Calculated properties

| compound | symmetry | method | result | experimental value |
|---|---|---|---|---|
| orthorhombic C1 K1 N1 S1 | #31 | HSE06 | calculated least direct gap 5.50 eV | - |
| AgTaSe2 | P63/mmc | r²SCAN+rVV10 | energy of formation -0.61 eV/atom | - |
| PbZnVO4(OH) | P212121 | r²SCAN+rVV10 | change of the mean refractive index with pressure 8.40 10⁻³ per GPa; largest stress-optic coefficient 8.87 per TPa; largest acousto-optic figure of merit for longitudinal sound 11.72 10⁻¹⁵ s³/kg; largest Brillouin figure n⁷p²/ρv 515 10⁻⁹ m² s/kg | - |
| triclinic O7 P1 S1 Sc1 | #1 | r²SCAN | strongest infrared line between 770 and 1250 cm⁻¹ 1139 cm⁻¹; share of the strongest infrared line between 770 and 1250 cm⁻¹ in the strength of all 17 %; strength of the strongest infrared line between 770 and 1250 cm⁻¹ 1635 km/mol per formula unit; strength per volume of all the infrared lines between 770 and 1250 cm⁻¹ 50.30 km/mol per Å³ | - |
| rhombohedral Bi1 Cl6 Cu2 Na1 | #148 | r²SCAN+rVV10 | net moment 0.00 μB/atom | - |
| monoclinic C2 Cd1 N2 Se2 | #14 | r²SCAN | volume 21.0 Å³/atom | - |
| orthorhombic O4 Sn3 | #41 | r²SCAN with independent particles and HSE06's gap, at long wavelengths | long-wave birefringence by independent particles 0.066; long-wave refractive index by independent particles 2.26 | - |
| SbS2 | C2/m | HSE06 | calculated least direct gap 2.04 eV | - |
| MgZrTa2O8 | C2/c | HSE06 | calculated band gap 5.81 eV | - |
| cubic Ru1 Sb1 Ta1 | #216 | r²SCAN | volume 19.4 Å³/atom | - |
| rhombohedral Na1 P1 Sn1 | #160 | r²SCAN+rVV10 | density 3.77 g/cm³; cohesive energy 3.10 eV/atom | - |
| monoclinic As1 Bi2 S2 | #12 | optB86b-vdW | calculated band gap 0.21 eV | - |
| monoclinic Hf1 S5 Se1 Zr1 | #6 | r²SCAN+rVV10 | energy above competing phases 13 meV/atom | - |
| NiAs-type MgS | #194 | r²SCAN | net moment 0.00 μB/atom | - |
| rhombohedral Be1 O2 Sr1 | #167 | DD-r²SCANH with spin-orbit coupling | excess of the least direct gap over the band gap by DD-r2SCANH 0.00 eV | - |
| RbTiF5 | P4/m | HSE06 | calculated least direct gap 6.30 eV | - |
| MgBeF4 | I-4 | r²SCAN | density 1.57 g/cm³; energy above competing phases 114 meV/atom; cohesive energy 5.06 eV/atom | - |
| LaAlGe | I41md | PBE | calculated band gap 0.00 eV | band gap = 0 eV (a metal, no gap) |
| MoO3 | Cmcm | r²SCAN+rVV10 | static permittivity 68.6 | MoO3 (Pnma): static permittivity = 18 (298 K, at 1-40 kHz) |
| TiRh9 | P4/m | r²SCAN | energy of formation -0.26 eV/atom | - |
| rhombohedral Be2 Ge1 Li3 Si1 | #160 | r²SCAN | net moment 0.00 μB/atom | - |
| cubic Mo3 Nb4 Pd1 | #229 | r²SCAN+rVV10 | net moment 0.00 μB/atom | - |
| cubic ordered In0.5Al0.5O | #198 | HSE06 | energy of formation -2.09 eV/atom | - |
| tetragonal Al3 Ti1 | #139 | r²SCAN | plasma energy in r2SCAN 3.35 eV; resistivity at 300 K of a square wire 8 nm wide in r2SCAN 31.9 μΩ cm; phonon-limited resistivity at 77 K by Ziman's formula in r2SCAN 0.94 μΩ cm; rise of the phonon-limited resistivity with temperature at 300 K in r2SCAN 0.42 % per K; Drude lifetime of the electrons at 300 K in r2SCAN 31.6 fs; ratio of the highest to the lowest resistivity by direction in r2SCAN 2.52 | - |
| rhombohedral Ag1 Au3 Bi2 | #166 | r²SCAN | calculated band gap 0.00 eV | - |
| L12 Fe3Ga | Pm-3m | r²SCAN | root-mean-square Fermi velocity 4.09 10⁵ m/s; excess of the majority spin's squared plasma frequency over the minority's 1.8 eV² | - |
| orthorhombic Au2 Nb1 | #71 | r²SCAN | energy of formation -0.12 eV/atom | - |
| hexagonal As1 H1 Na1 Ni1 | #187 | r²SCAN | density 5.17 g/cm³; energy above competing phases 160 meV/atom; cohesive energy 2.93 eV/atom; states at Fermi level 0.35 per eV per atom | - |
| tetragonal Cu7 K1 Se8 | #119 | r²SCAN | density 5.44 g/cm³; energy above competing phases 48 meV/atom; cohesive energy 3.29 eV/atom; states at Fermi level 0.82 per eV per atom | - |
| tetragonal Mn2 Si2 Th1 | #139 | r²SCAN | density 7.49 g/cm³; energy above competing phases -104 meV/atom; cohesive energy 4.98 eV/atom; states at Fermi level 0.36 per eV per atom | - |
| monoclinic Cl1 I1 N2 Si2 | #7 | r²SCAN+rVV10 | density 3.46 g/cm³; energy above competing phases 27 meV/atom; cohesive energy 4.82 eV/atom | - |
| SnIBr | P21/c | rev-vdW-DF2 | net moment 0.00 μB/atom | - |